According to MGGAC, MgIn2GeN4 in I-42m has a directionally averaged hole effective mass (harmonic mean) of 0.377 m₀.

At the PET-MAD-S 1.6 (machine-learned potential) level, Ga4PAsSb2 in I-4 shows a heat of formation of -0.33 eV per atom.

According to hybrid DFT (HSE06), MgBiS2I in C2/m has a directionally averaged hole effective mass (harmonic mean) of 0.768 m₀, a GH of 22.67 GPa, a VRH-averaged elastic modulus E of 55.74 GPa, an ω_max(Γ) of the simulation cell of 319.7 1/cm, a ν_VRH of 0.230 and a longitudinal wave velocity of the polycrystalline aggregate of 3.447 km/s.

At the r2SCAN+SOC level, BaMgAl in I4/mmm (under uniaxial strain of -1% in the [110] direction) shows a V/N of 31.9 Å^3/atom.

At the MS-PBEl level, Hf2AgCu in P4mm shows a V/N of 17.8 Å^3/atom.

At the hybrid DFT (HSE06) level, TiSiO4 in Pnc2 shows a heat of formation of -2.90 eV per atom.

At the rMGGAC level, HfNbN2 in P-6m2 (superlattice with 3/3 periodicity) shows an average DOS within approximately ±0.4 eV of the Fermi level of 0.284 states/eV per atom.

At the HSE06+BSE level, Mg3ZnSi2O8 in Cm ([001] axis strained by +3%, remaining dimensions unchanged) shows an Eb (lowest direct exciton) of 0.642 eV and a refractive index at 589 nm including excitonic effects of 1.862.

At the PET-MAD-S 1.6 (machine-learned potential) level, MgCdHgTe3 in Imm2 shows a heat of formation of -0.63 eV per atom.

According to HISS, AlSiS3 in P-31m has a directionally averaged hole effective mass (harmonic mean) of 0.475 m₀, a GH of 51.22 GPa, a VRH-averaged elastic modulus E of 126.6 GPa, an elastic stiffness constant C11 of 188.0 GPa, an elastic stiffness constant C12 of 53.08 GPa and an elastic stiffness constant C13 of 37.69 GPa.

According to hybrid DFT (HSE06), W2IrCo in Pmmm has an average DOS within approximately ±0.2 eV of the Fermi level of 0.375 states/eV per atom and a mean magnitude of the group velocity on the Fermi surface of 7.490 10⁵ m/s.

At the r2SCAN+D3(BJ)-ATM level, K2Li2HfSe4 in C2/m shows a calculated lowest direct band-gap energy E_dir of 1.374 eV.

According to TM, PtNi2Ga in P4/mmm has an average DOS within approximately ±0.2 eV of the Fermi level of 0.656 states/eV per atom, a mean magnitude of the group velocity on the Fermi surface of 2.982 10⁵ m/s, a degree of spin polarisation around EF of -42.02 % and a maximum local spin moment of 0.402 μ_B.

According to DFT (PBEsol), ScZn3GaO6 in R3m has a heat of formation of -2.06 eV per atom.

According to hybrid DFT (HSE06), SrBi2S6 in P-31m (+1% uniaxial strain along [1-100]) has a V/N of 28.0 Å^3/atom.

At the rVV10 level, YHBr2 in P63/mmc (remark: without LO-TO splitting) shows a maximum zone-center phonon frequency (no LO-TO splitting) of 1090 1/cm.

At the DFT-LDA level, BaSnF6 in R-3m shows a calculated E_gap of 4.94 eV.

According to DFT (PBEsol), GaAl5As6 in C222 has an incompressibility of 72 GPa.

At the DFT (r2SCAN) level, K3InBr4 in I4/mmm (biaxially strained by +2.4% in the (001) plane) shows a strain-induced change in total energy of 5.031 meV per atom and a mean biaxial stress (tension positive) of 0.865 GPa.

At the DFT (PBEsol) level, Ir2RhTe3S6 in C2/m (remark: doubtful: the cell and its end members may not have kept one structure) shows a mixing energy relative to RhTeS2 and IrTeS2 in the R-3m structure of -0.125 meV per atom.

At the vdW-DF-C09 level, SrAg2Se2 in P-3m1 (remark: without LO-TO splitting) shows a maximum zone-center phonon frequency (no LO-TO splitting) of 172 1/cm.

According to r2SCAN+D3(BJ)-ATM, ZnTe has a V/N of 28.2 Å^3/atom. In the lab, it shows a volume of 28.22 Å³/atom (diffraction).

According to hybrid DFT (HSE06), chalcopyrite CuAlSe2 (under uniaxial strain of +1.5% in the [110] direction) (remark: without LO-TO splitting) has a maximum zone-center phonon frequency (no LO-TO splitting) of 365 1/cm.

According to DFT (r2SCAN), Co2FeSn3 in Cmmm (remark: not the ground state; doubtful: it relaxed to a cell whose proportions differ from the given one's by over 8%) has a net magnetization of 0.71 μB/atom.

At the MACE-MPA-0 (machine-learned potential) level, InAl3Sb2As2 in Cm shows a GH of 23.48 GPa, a VRH-averaged elastic modulus E of 61.32 GPa, a ν_VRH of 0.306, an empirically estimated Vickers hardness of 3.546 GPa, a longitudinal wave velocity of the polycrystalline aggregate of 4.367 km/s and a transverse wave speed cT in a polycrystalline solid of 2.310 km/s.

According to hybrid DFT (HSE06), K2TiBr4Cl2 in I4/mmm has a calculated E_gap of 2.54 eV.

At the HISS level, KAlO2 in Pna21 shows a calculated E_gap of 6.63 eV.

According to PET-MAD-S 1.6 (machine-learned potential), Mg2Cd2SeTe3 in Amm2 (remark: without LO-TO splitting) has a maximum zone-center phonon frequency (no LO-TO splitting) of 278 1/cm.

According to DFT (PBEsol), IrPt3 in Pmmm has an average DOS within approximately ±0.2 eV of the Fermi level of 1.567 states/eV per atom, a mean magnitude of the group velocity on the Fermi surface of 3.215 10⁵ m/s, a ħω_p (directional average) of 6.849 eV and an orientationally averaged ρλ figure of merit of 4.683 10⁻¹⁶ Ω m².

According to hybrid DFT (HSE06), KAsF4 in C2 (+1.5% biaxial strain in the (001) plane, other dimensions held) has a calculated E_gap of 6.30 eV.

At the HSE12s level, MgCd2HgSe4 in Pmm2 shows a calculated lowest direct band-gap energy E_dir of 1.490 eV.

At the PBEsol+DMFT level, TiPt4Al in Cmmm (biaxially strained by +3% in the (001) plane) shows a highest long-lived on-site d-electron moment in the paramagnetic (PM) phase of 0.103 μ_B, a largest instantaneous d-electron local moment of 1.532 μ_B and a quasiparticle mass enhancement factor m*/mb of 1.044.